Computed values

Task: estimate the GGA-PBEsol result for trigonal In$_{3}$ScAl$_{2}$N$_{6}$ [#157].
Answer: crystal density 5.434 g/cm^3, average nearest-neighbor distance ⟨d$_{NN}$⟩ 1.983 Å, length of lattice vector a 5.857 Å, c lattice constant 5.426 Å and mean bond length between the In site and its 4 nearest neighbours 2.125 Å

Task: estimate the PBE0@PBE result for WSe2 [R3m] (on the lattice of WS2).
Answer: calculated E$_{g}$ (direct) 2.775 eV
In the lab, unstrained WSe2 (2H, P63/mmc) shows a smallest direct gap of 1.71 eV (77 K, A exciton transition energy, exciton binding not added).

Q: What does GGA-PBE give for HfZrMo2N4 [P-6m2] (-1% biaxial strain in the (0001) plane)?
A: The length of lattice vector a is 2.935 Å, the c lattice constant is 23.54 Å, the crystal density is 9.794 g/cm^3, the average nearest-neighbor distance ⟨d$_{NN}$⟩ is 2.201 Å, the shortest Hf–X distance (X in the first shell) is 2.313 Å and the largest Hf–ligand distance in the first coordination shell is 2.313 Å.

Q: What does GGA-PBEsol give for monoclinic PbGeCSi [#6] (biaxially strained by +1.5% in the (001) plane)?
A: The length of lattice vector a is 6.827 Å, the b-axis lattice constant is 3.218 Å, the c lattice constant is 8.138 Å, the crystal density is 6.102 g/cm^3, the average nearest-neighbor distance ⟨d$_{NN}$⟩ is 2.092 Å and the shortest Ge–X distance (X in the first shell) is 2.370 Å.

Q: What does HSE03 give for a sheet of VMoO5 (+1% uniaxial strain in its plane, at right angles to a shortest lattice vector) (remark: doubtful)?
A: The magnetization M is 0.14 μB/atom.

Q: What does optB88-vdW give for cubic SrHfO3 [Pm-3m] (-1.6% uniaxial strain along [110])?
A: The V/N is 13.8 Å3/atom.

Task: estimate the optB88-vdW result for B1 PbTe (ε_[001] = -1%, uniaxial).
Answer: energy relative to the unstrained structure 1.174 meV per atom and stress along the uniaxial loading direction (positive for tension) -1.046 GPa

Task: estimate the GGA-PBE result for Cs₂NaBiBr₆ (cesium sodium bismuth bromide) [Fm3̄m, #225].
Answer: hole effective mass (harmonic mean over directions) 2.121 m₀

Q: What does GGA-PBE give for tetragonal ordered In$_{0.4}$Ga$_{0.4}$Al$_{0.2}$N [#119]?
A: The V/N is 13.2 Å3/atom.

Task: estimate the PET-MAD-S 1.6 (machine-learned potential) result for rhombohedral ZrMoSi$_{2}$ [#166].
Answer: c$_{44}$ 116.8 GPa, ν$_{VRH}$ 0.324, longitudinal acoustic velocity (polycrystalline average) 5.981 km/s, transverse acoustic velocity v$_{T}$ in polycrystalline form 3.053 km/s and Debye temperature from elastic wave velocities 393.4 K

Q: What does HSE06@PBE give for vacancy-ordered double perovskite Rb2SnBr6 [Fm-3m]?
A: The calculated E$_{g}$ (direct) is 2.199 eV.

Task: estimate the r²SCAN result for BaAlGe [P-6m2].
Answer: incompressibility 48 GPa

Task: estimate the PET-MAD-S 1.6 (machine-learned potential) result for tetragonal ordered Mg$_{0.5}$Zn$_{0.5}$Se [#115] (biaxially strained by +0.5% in the (100) plane) (remark: without LO-TO splitting).
Answer: highest optical phonon frequency at Γ 306 cm⁻¹

Task: estimate the HSE result for rhombohedral ordered Si$_{1.5}$Ge$_{1.5}$N$_{4}$ [#146].
Answer: calculated E$_{g}$ (direct) 4.606 eV

Q: What does RPBE give for hexagonal Zn$_{2}$InGaO$_{5}$ [#194] (remark: doubtful: it includes the strain energy of another functional's geometry)?
A: The ΔE$_{f}$ is -1.45 eV per atom.

Task: estimate the GGA-PBEsol result for monoclinic Ca$_{4}$GeN$_{4}$ [#14] (ε$_{biax}$ = +3% in the (010) plane, all other strains zero) (remark: doubtful).
Answer: hole effective mass (harmonic mean over directions) 1.044 m₀

Q: What does PBE+D3 give for hexagonal LiBaBi [#189]?
A: The ΔE$_{f}$ is -0.84 eV per atom.

Task: estimate the GGA-PBEsol result for rhombohedral Li$_{2}$Sr$_{6}$SbAsO$_{12}$ [#148] (biaxially strained by +0.8% in the (11-20) plane).
Answer: electron effective mass m* 0.43 m₀

Task: estimate the WC result for cubic perovskite SrNbO$_{3}$ (biaxially strained by -1% in the (001) plane).
Answer: V/N 12.9 Å3/atom
Measurements on unstrained SrNbO3 (Pnma) find a volume of 13.07 Å³/atom (diffraction).

Task: estimate the MACE-MPA-0 (machine-learned potential) result for hexagonal ordered Sn$_{0.25}$Si$_{0.25}$Ge$_{0.5}$ [#186].
Answer: V/N 25.6 Å3/atom

Q: What does GGA-PBEsol give for tetragonal SrLaInO$_{4}$ [#107]?
A: The ΔE$_{f}$ is -2.62 eV per atom.

Q: What does r²SCAN+rVV10 give for orthorhombic ordered Cd$_{0.8}$Hg$_{0.2}$S [#44] (biaxially strained by +1% in the (001) plane)?
A: The electron effective mass m* is 0.12 m₀.

Q: What does GFN1-xTB (tight binding) give for rock-salt VC [#225] (biaxially strained by +1.6% in the (001) plane)?
A: The softest optical mode frequency at q = 0 (negative if unstable) is 387.5 cm⁻¹.

Q: What does r²SCAN+D3(BJ) give for hexagonal Ca$_{3}$Ag$_{3}$PBi$_{2}$ [#174]?
A: The incompressibility is 60 GPa.